Computed values

| Crystal | Space group | Case | Theory | Remark | Result | experiment |
|---|---|---|---|---|---|---|
| cubic InN(110) surface | - | 10.6 Å thick film | DFT-r2SCAN | - | electron affinity (EA) 4.77 eV | InN (P63mc): electron affinity = 5.8 eV |
| cubic NbC | - | - | DFT-PBE | doubtful: it includes the strain energy of another functional's geometry | heat of formation -0.61 eV atom⁻¹ | formation enthalpy = -141 kJ/mol |
| MgV2O6 | C2/m | (010) surface, 5.2 Å film | DFT-PBEsol | - | electron affinity (EA) 5.08 eV | - |
| hexagonal HfC | No. 186 | carbon-site nitrogen (site 2 of 2), 1/16 substitution | DFT-PBE | - | substitution energy E_sub -2.35 eV | - |
| orthorhombic Fe2CoNi(001) surface | No. 63 | 6.1 Å thick film | DFT-PBEsol | - | computed band gap E_g 0.00 eV | - |
| L12 YPt3 | - | platinum-site nickel, 1/24 substitution | DFT-PBEsol | - | substitution energy E_sub 0.90 eV | - |
| PdCd3 | - | (111) film, about 7 Å thick, with Al for the outermost Cd | PBEsol+SOC | doubtful | electronic density of states near the Fermi level (within about 0.2 eV) 0.457 states/eV per atom | - |
| YOI | - | oxygen-site chlorine in a sheet, 1/8 substitution | DFT-PBE | doubtful | work function Φ 2.74 eV | - |
| C49-TiSi2 | - | - | DFT-PBE | - | heat of formation -0.57 eV atom⁻¹ | TiSi2 (Fddd): formation enthalpy = -170.9 kJ/mol (powder, high-temperature calorimetry) |
| rhombohedral CaSiTe3 | No. 160 | - | rev-vdW-DF2 | - | cell volume per atom 29.2 Å³/atom | - |
| Mo4GaS8 | F-43m | - | DFT-PBE | doubtful | electronic density of states near the Fermi level (within about 0.4 eV) 0.368 states/eV per atom; spin polarization around the Fermi energy -23.31 % | - |
| rhombohedral ordered PbSe0.5Te0.5(11-20) surface | No. 166 | 9.0 Å thick film | DFT-PBE | - | surface formation energy 0.23 J/m2 | - |
| fluorite-type PtAl2(111) surface | No. 225 | 6.8 Å thick film | DFT-PBEsol | - | work function Φ 4.15 eV | - |
| MgSiO3 | Ibam | - | DFT-PBEsol | - | D_calc 2.366 g cm⁻³; mean nearest-neighbour distance 1.688 angstrom; cell parameter a 9.509 angstrom; lattice parameter b 10.79 angstrom; lattice parameter c 5.495 angstrom; average nearest-neighbor distance around Mg (CN = 4) 1.939 angstrom | MgSiO3 (enstatite, orthorhombic, Pbca): density = 3.2 g/cm³ |
| monoclinic WVS4 | No. 12 | - | PBE+D3(BJ) | - | cell parameter a 24.22 angstrom; lattice parameter b 3.147 angstrom; lattice parameter c 5.461 angstrom; D_calc 5.943 g cm⁻³; mean nearest-neighbour distance 2.355 angstrom; cell angle beta (conventional cell) 103.0 ° | - |
| monoclinic SbBr3 | No. 12 | freestanding sheet, layer count 2 | DFT-HSE06 | - | ionisation energy 7.15 eV | - |
| Be5CdO6 | Cm | neutral O vacancy (site 5 of 6), 36-atom cell | DFT (LDA) | - | average outward relaxation of the first-neighbor shell around the defect 0.085 angstrom; max. displacement of host atoms 0.508 angstrom | - |
| monoclinic Bi3SbTe6 | No. 8 | - | DFT-HSE06 | - | computed largest gap near E_F 0.461 eV; computed energy gap between occupied and unoccupied states 0.461 eV | - |
| AuBe | P213 | In substituting for Au, 1 in 16 | PBE+D4 | doubtful: it includes the strain energy of another functional's geometry | substitution energy E_sub 0.65 eV | - |
| triclinic Si6Ge3CSn2 | No. 1 | germanium-site arsenic (next to 1 Ge, 1 Si and 2 Sn), 1/12 substitution | SevenNet-l3i5 (machine-learned potential) | - | substitution energy E_sub -0.17 eV | - |
| trigonal ScCuS2 | No. 156 | - | HSEsol | - | computed band gap E_g 1.79 eV | band gap = 2.05 eV (powder, diffuse reflection spectroscopy) |
| orthorhombic Sb2Se3 | No. 62 | - | MACE-MPA-0+D3(BJ) (machine-learned potential) | - | cell volume per atom 27.4 Å³/atom | volume = 26.92 Å³/atom (diffraction) |
| rock salt ZrN | - | nitrogen-site boron, 1/27 substitution | DFT-PBEsol | - | substitution energy E_sub 2.81 eV | - |
| monoclinic Hf2PS2Cl | No. 6 | freestanding sheet, layer count 2 | optB86b-vdW | - | computed band gap E_g 0.16 eV | - |